NbAu4 [Fmmm] by SCAN → density of states within about 0.4 eV of the Fermi level 0.470 states/eV per atom
PrScPt2Zn [F222] by PBEsol+U → density of states within about 0.4 eV of the Fermi level 0.661 states/eV per atom, spin polarisation near the Fermi level 3.84 %, largest spin moment on one atom 2.003 μB
SrCu2Al9 [P6/mmm] by rMS-RPBEl → density of states within about 0.4 eV of the Fermi level 0.408 states/eV per atom
Ti3Fe2Zn [P4/mmm] by HSE06 hybrid DFT → density of states within about 0.4 eV of the Fermi level 0.258 states/eV per atom
Mg4ScAg3 [Im-3m] by LDA (VWN) → density of states within about 0.4 eV of the Fermi level 0.701 states/eV per atom
Sc6BiSb2S3 [C2/m] by AM05 → density of states within about 0.4 eV of the Fermi level 0.505 states/eV per atom, energy of mixing from Sc2BiS and Sc2SbS in the R-3m structure 2.691 meV/atom
cubic spinel MgV2O4, biaxial ε∥ = +1%, (001) plane by r2SCAN meta-GGA (remark: not the ground state) → density of states within about 0.4 eV of the Fermi level 0.472 states/eV per atom, spin polarisation near the Fermi level 99.68 %, largest spin moment on one atom 1.646 μB, energy relative to the unstrained cell 0.035 meV/atom, mean in-plane stress, positive in tension -0.174 GPa [lab value: MgV2O4 (Fd-3m): ordered moment = 0.47 μB (for V, the component along c, at a low temperature, by neutron diffraction, on a single crystal)]
rutile tungsten(IV) oxide [P4_2/mnm] by HSE06 hybrid DFT → density of states within about 0.4 eV of the Fermi level 0.195 states/eV per atom
Hg3Ga3SbAs2Te3 [Cm] by HSE06 hybrid DFT → density of states within about 0.4 eV of the Fermi level 0.047 states/eV per atom
BaRh2GaAs [I4mm] by r2SCAN-L → density of states within about 0.4 eV of the Fermi level 0.356 states/eV per atom
NiPt2Au9 [C2/m] by r2SCAN meta-GGA → density of states within about 0.4 eV of the Fermi level 0.503 states/eV per atom, shear modulus (Hill average) 27.46 GPa, Young's modulus (Hill average) 78.25 GPa, highest zone-centre vibration of the computed cell 175.9 cm⁻¹, energy of mixing from PtAu3 and NiAu3 in the R-3m structure 1.403 meV/atom, Poisson's ratio (Hill average) 0.425
Cu4Ni2Sn3Sb3 [R32], biaxial ε∥ = +1%, (11-20) plane by r2SCAN meta-GGA → density of states within about 0.4 eV of the Fermi level 0.390 states/eV per atom, energy relative to the unstrained cell 1.731 meV/atom, mean in-plane stress, positive in tension 1.442 GPa
RuRhSn4 [I422] by DFT (PBEsol) (remark: doubtful) → density of states within about 0.4 eV of the Fermi level 0.470 states/eV per atom, energy of mixing from RuSn2 and RhSn2 in the I4/mcm structure -6.666 meV/atom
CrFePd8Au2 [Fmmm] by DFT (PBEsol) (remark: not the ground state) → density of states within about 0.4 eV of the Fermi level 1.059 states/eV per atom, spin polarisation near the Fermi level 8.58 %, shear modulus (Hill average) 53.63 GPa, Young's modulus (Hill average) 146.8 GPa, highest zone-centre vibration of the computed cell 226.4 cm⁻¹, largest spin moment on one atom 3.270 μB
CaNi4S6O2 [R-3m] by DFT (PBEsol) → density of states within about 0.4 eV of the Fermi level 0.566 states/eV per atom, spin polarisation near the Fermi level 12.17 %, shear modulus (Hill average) 21.76 GPa, Young's modulus (Hill average) 57.58 GPa, elastic constant C11 124.1 GPa, elastic constant C12 41.42 GPa
Mg3Ni4Pd2Sb3 [Imm2] by DFT (PBEsol) → density of states within about 0.4 eV of the Fermi level 0.435 states/eV per atom, shear modulus (Hill average) 33.90 GPa, Young's modulus (Hill average) 92.93 GPa, highest zone-centre vibration of the computed cell 281.8 cm⁻¹, energy of mixing from MgPd2Sb and MgNi2Sb in the Fm-3m structure 23.54 meV/atom, Poisson's ratio (Hill average) 0.371
HfRe3S6Te2 [P3m1] by DFT-LDA → density of states within about 0.4 eV of the Fermi level 0.715 states/eV per atom
MgMn2O3 [Immm] by DFT (PBEsol) (remark: not the ground state) → density of states within about 0.4 eV of the Fermi level 0.328 states/eV per atom, spin polarisation near the Fermi level 8.11 %, highest zone-centre vibration of the computed cell 470.3 cm⁻¹, largest spin moment on one atom 4.022 μB
Ti2NbMoN2 [P4mm] by WC → density of states within about 0.4 eV of the Fermi level 0.535 states/eV per atom
Y6Zn3AlGa2 [Immm] by HSE06 hybrid DFT → density of states within about 0.4 eV of the Fermi level 0.472 states/eV per atom
MgRuO4F [C2/m] by r2SCAN meta-GGA → density of states within about 0.4 eV of the Fermi level 0.342 states/eV per atom, spin polarisation near the Fermi level 82.49 %, largest spin moment on one atom 0.438 μB
Pt2PdSi [Fmmm] by r2SCAN meta-GGA → density of states within about 0.4 eV of the Fermi level 0.326 states/eV per atom
AlB2-type BaGa2 by DFT (PBEsol) → density of states within about 0.4 eV of the Fermi level 0.630 states/eV per atom, Drude plasma energy (mean over directions) 2.818 eV, Drude plasma energy (in the basal plane) 3.152 eV, Drude plasma energy (along c) 1.988 eV, resistivity times mean free path, ρλ (mean over directions) 24.62 10⁻¹⁶ Ω m², resistivity times mean free path, ρλ (in the basal plane) 21.22 10⁻¹⁶ Ω m²
AgS2 [Pa-3] by r2SCAN+SOC → density of states within about 0.4 eV of the Fermi level 0.457 states/eV per atom
Pd2CuAgSn8 [I4/mmm] by r2SCAN meta-GGA → density of states within about 0.4 eV of the Fermi level 0.389 states/eV per atom, highest zone-centre vibration of the computed cell 153.3 cm⁻¹, energy of mixing from PdAgSn4 and PdCuSn4 in the P4/mmm structure 0.350 meV/atom
Ga4As3N [P-43m] by DFT (PBEsol) → density of states within about 0.4 eV of the Fermi level 0.188 states/eV per atom, energy of mixing from GaAs and GaN in the F-43m structure 201.1 meV/atom
ordered Ta0.75Nb0.25Pd [I4/mmm] by HSE06 hybrid DFT → density of states within about 0.4 eV of the Fermi level 0.568 states/eV per atom, highest zone-centre vibration of the computed cell 227.4 cm⁻¹, energy of mixing from NbPd and TaPd in the P4/mmm structure -2.306 meV/atom
Cu3Rh [Immm] by DFT-LDA → density of states within about 0.4 eV of the Fermi level 0.878 states/eV per atom
FeCo5Al3Si3 [Imm2] by DFT-LDA → density of states within about 0.4 eV of the Fermi level 0.538 states/eV per atom, spin polarisation near the Fermi level 17.79 %, largest spin moment on one atom 0.540 μB
LaYRh2 [Pm] by HSE12+SOC → density of states within about 0.4 eV of the Fermi level 0.288 states/eV per atom, energy of mixing from LaRh and YRh in the Cmcm structure 8.846 meV/atom
W2AlGaS8 [Cm], +4.5% shear, axes [010] and [100] by DFT-LDA → density of states within about 0.4 eV of the Fermi level 0.215 states/eV per atom, energy relative to the unstrained cell 5.900 meV/atom, shear stress 2.402 GPa
Rh2AlSi2 [C2/m] by BLYP → density of states within about 0.4 eV of the Fermi level 0.244 states/eV per atom